Calculated properties

compound, space group, system, expt., method, remark, volume [Å^3/atom]
rhombohedral calcium hexafluorosilicate, R-3, +1% strain applied along the [0001] axis, -, DFT (PBEsol), "doubtful: the pseudopotential, basis or grid may have caused an error", 14.0
monoclinic niobium diarsenide, C2/m, -2% equibiaxial strain in (100), "unstrained NbAs2 (C2/m): volume = 18.01 Å³/atom (295 K, diffraction)", DFT (PBEsol), -, 17.2
LaTiNi2Ge2, P-3m1, -, -, PET-OMat-S (machine-learned potential), -, 17.5
tetragonal Ta-Ti-W-Co compound Ta2TiWCo8, P-4m2, -, -, DFT (PBEsol), -, 11.9
Ag2Al3, P-3m1, -, -, EAM (force field), -, 19.3
tetragonal Pt-Sn compound Pt8Sn, I4/mmm, +0.8% equibiaxial strain in (110), -, PET-OMat-S (machine-learned potential), -, 16.1
orthorhombic selenium, Cmme, -, "Se (P21/c): volume = 28.47 Å³/atom (173 K, diffraction)", rVV10, doubtful: it relaxed to a cell whose proportions differ from the given one's by over 8%, 30.0
tetragonal GdSH, P4/nmm, under an applied pressure of 4 GPa, -, DFT (r2SCAN), -, 15.2
triclinic CaAsP2, P-1, -, -, DFT (PBEsol), doubtful: it relaxed to a cell whose proportions differ from the given one's by over 8%, 20.8
orthorhombic Mn-Fe-Pb compound MnFe2Pb3, Cmmm, -, -, DFT (PBEsol), -, 19.8
In2Al3P4Sb, Imm2, -, -, MS1, -, 24.4
rhombohedral yttrium palladium zinc oxide Y2PdZnO6, R-3, -, -, hybrid DFT (HSE06), -, 11.8
cubic AuGeSb, F-43m, +3% strain applied along the [110] axis, -, DFT (r2SCAN), -, 23.5
tetragonal barium hafnium tantalum oxide Ba2HfTaO6, P4/mmm, -2% equibiaxial strain in (110), -, BEEF-vdW, -, 14.1
Ag2UO4, Cmmm, -, -, DFT (r2SCAN), -, 16.6
hexagonal Zr-Ti-Ga compound Zr3Ti3Ga2, P-6m2, -, -, DFT (PBEsol), -, 17.9